Computed values

| formula | symmetry | method | result | lab value |
|---|---|---|---|---|
| V3Ca5O12Cl | #176 | r²SCAN | principal component of the electric field gradient at the vanadium site -3.36 ×10²¹ V/m²; V quadrupolar asymmetry parameter ηQ 0.37; modulus of the vanadium nuclear quadrupole coupling e²Qq/h 4.22 MHz; highest-frequency V NQR line 0.892 MHz; principal component of the electric field gradient at the chlorine site -0.51 ×10²¹ V/m²; Cl quadrupolar asymmetry parameter ηQ 0.00 | - |
| CsLiPaS3 | Cmcm | r²SCAN+rVV10 | modulus of the lithium nuclear quadrupole coupling e²Qq/h 0.056 MHz; highest-frequency Li NQR line 0.031 MHz | - |
| Zr2CoZn | P4/mmm | r²SCAN | magnetic moment per atom 0.00 μ_B/atom | - |
| Au8Zr | #139 | r²SCAN | average net Bader charge per Zr atom 1.94 e; average net Bader charge per Au atom -0.24 e | - |
| BaPd3In2 | P6/mmm | r²SCAN | Ba-5d N(EF) per eV per Ba atom 0.20; Pd-4d N(EF) per eV per Pd atom 0.15; In-5s N(EF) per eV per In atom 0.052; In-5p N(EF) per eV per In atom 0.31 | - |
| C15H17N5O2 | P-1 | r²SCAN+rVV10 | 2p-projected electron count per N site in the occupied bands 3.3; VBM-referenced center of mass of the occupied N 2p partial DOS -4.43 eV | - |
| Al4Fe2HfSc | #6 | r²SCAN | volume 16.1 Å^3/atom | - |
| InZn2Mg8 | #12 | r²SCAN | average net Bader charge per Mg atom 1.20 e; average net Bader charge per Zn atom -3.42 e; average net Bader charge per In atom -2.76 e | - |
| CsBiZn2Br8 | R-3 | r²SCAN+rVV10 shifted to the HSE06 gap | ordinary-ray index of refraction at a wavelength of 589 nm 2.11; n (E ∥ c, λ = 589 nm) 2.12 | - |
| V3SnO9 | #9 | r²SCAN+U shifted to the HSE06 gap | calculated absorption threshold measured from the band-gap energy 0.10 eV; direct absorption edge (α = 10 μm⁻¹) 2.09 eV; direct-transition absorption coefficient α(589 nm) 11 per μm; ideal solar cell efficiency for a 0.5 μm thick absorber with direct absorption only 23.4 % | - |
| SnBaSeS | #186 | r²SCAN+rVV10 | DOS effective mass md* of the conduction band 5.9 m_0; effective density of states in the conduction band at room temperature 3.6e+20 cm^-3; ΔE to next CB 0.00 eV; hole mass 0.22 m_0; hole DOS mass mdh 0.33 m_0; effective density of states in the valence band at room temperature 4.8e+18 cm^-3 | - |
| ZnPdCaSr | #160 | r²SCAN+rVV10 | principal component of the electric field gradient at the strontium site -1.22 ×10²¹ V/m²; Sr quadrupolar asymmetry parameter ηQ 0.00; modulus of the strontium nuclear quadrupole coupling e²Qq/h 8.99 MHz; highest-frequency Sr NQR line 1.50 MHz; principal component of the electric field gradient at the calcium site 0.23 ×10²¹ V/m²; Ca quadrupolar asymmetry parameter ηQ 0.00 | - |
| ordered Ba0.5Sr0.5SeO3 | #148 | r²SCAN | modulus of the strontium nuclear quadrupole coupling e²Qq/h 3.53 MHz; highest-frequency Sr NQR line 0.589 MHz; principal component of the electric field gradient at the selenium site -34.3 ×10²¹ V/m²; Se quadrupolar asymmetry parameter ηQ 0.00; principal component of the electric field gradient at the oxygen site 13.5 ×10²¹ V/m²; O quadrupolar asymmetry parameter ηQ 0.12 | - |
| Rb2NaFeOF5 | I4mm | r²SCAN+U | 2p-projected electron count per F site in the occupied bands 5.7; VBM-referenced center of mass of the occupied F 2p partial DOS -2.25 eV | - |
| NiSiAsP2 | Cm | r²SCAN | average net Bader charge per Ni atom 0.06 e; average net Bader charge per Si atom 1.43 e; average net Bader charge per As atom 0.07 e; average net Bader charge per P atom -0.78 e | - |
| NpFr3F6 | #12 | r²SCAN | abs(m_spin) on Np (SOC) 3.31 μB; total spin moment (SOC included) 3.88 μB per formula unit | - |
| Cr2GdK2RbO8 | #5 | r²SCAN+U | average volume of rubidium atoms by Bader partitioning 26.1 Å3; average volume of potassium atoms by Bader partitioning 18.9 Å3; average volume of gadolinium atoms by Bader partitioning 14.5 Å3; average volume of chromium atoms by Bader partitioning 7.8 Å3; average volume of oxygen atoms by Bader partitioning 17.2 Å3 | - |
| ZrSc3N3 | #217 | r²SCAN | average net Bader charge per Sc atom 1.67 e; average net Bader charge per Zr atom 0.93 e; average net Bader charge per N atom -1.96 e | - |
| CsMoBr6 | C2/c | r²SCAN+U+rVV10 | first-neighbor distance r(Mo–Br) 2.50 Å; first-neighbor distance r(Cs–Br) 3.68 Å | - |
| ZrHf2Sc4 | #71 | r²SCAN | N(EF) 0.82 per eV per atom | - |
| Zn2P2S6 (zinc phosphorus trisulfide) | #12 | HSE06 | calculated band gap 3.18 eV | band gap 3.5 eV |
| Rb2ZnF5 | P4/mmm | r²SCAN shifted to the HSE06 gap | calculated absorption threshold measured from the band-gap energy 0.82 eV; direct absorption edge (α = 10 μm⁻¹) 2.53 eV; direct-transition absorption coefficient α(589 nm) 0.025 per μm; ideal solar cell efficiency for a 0.5 μm thick absorber with direct absorption only 8.4 % | - |
| Mn3Pt4Cu | Pmmm | r²SCAN | m(Cu) 0.06 μB | - |
| C10H9Cl2HgN3 | P-1 | HSE06 | calculated band gap 3.46 eV | - |
| HfB4H16 | #215 | r²SCAN+rVV10 | shear modulus μ 5.2 GPa; Young's modulus E 12.9 GPa; Poisson's ratio (μ) 0.24; ρ_calc 2.09 g/cm^3; K 8.2 GPa; universal anisotropy index A^U 0.47 | density 1.85 g/cm³ |
| Ba2OS | #62 | r²SCAN+rVV10 | band gap pressure coefficient -14.8 meV/GPa; calculated hydrostatic deformation potential of the gap (dE_g/dlnV) 0.60 eV; K 40.7 GPa | - |
| BiAl2Au8 | #12 | r²SCAN | volume 18.5 Å^3/atom | - |
| Sc2CoIr | P4/mmm | r²SCAN | imaginary part of the dielectric constant due to interband transitions at 0.5 eV 30; imaginary part of the dielectric constant due to interband transitions at 0.75 eV 44; imaginary part of the dielectric constant due to interband transitions at 1 eV 50; imaginary part of the dielectric constant due to interband transitions at 1.25 eV 29; imaginary part of the dielectric constant due to interband transitions at 1.5 eV 16; imaginary part of the dielectric constant due to interband transitions at 2 eV 15 | - |
| Cu2Na2Te3 | #12 | r²SCAN+rVV10 | worst-axis ρ0λ 163 ×10⁻¹⁶ Ω m² | - |
| BaTe3 | P-421m | r²SCAN+rVV10 shifted to the HSE06 gap | calculated absorption threshold measured from the band-gap energy 0.22 eV; direct absorption edge (α = 10 μm⁻¹) 2.14 eV; direct-transition absorption coefficient α(589 nm) 8.6 per μm; ideal solar cell efficiency for a 0.5 μm thick absorber with direct absorption only 24.6 % | - |
| Ca2RuRhGe2 | P-4m2 | r²SCAN | CIELAB lightness L* 74; a* coordinate in CIELAB color space 0.00; yellowness (b*) 8; C* value in CIELAB color space 8 | - |
| Ru2Ca2B2C | #12 | r²SCAN | intensity reflection coefficient at 450 nm 43 %; intensity reflection coefficient at 550 nm 40 %; intensity reflection coefficient at 633 nm 36 %; intensity reflection coefficient at 650 nm 37 % | - |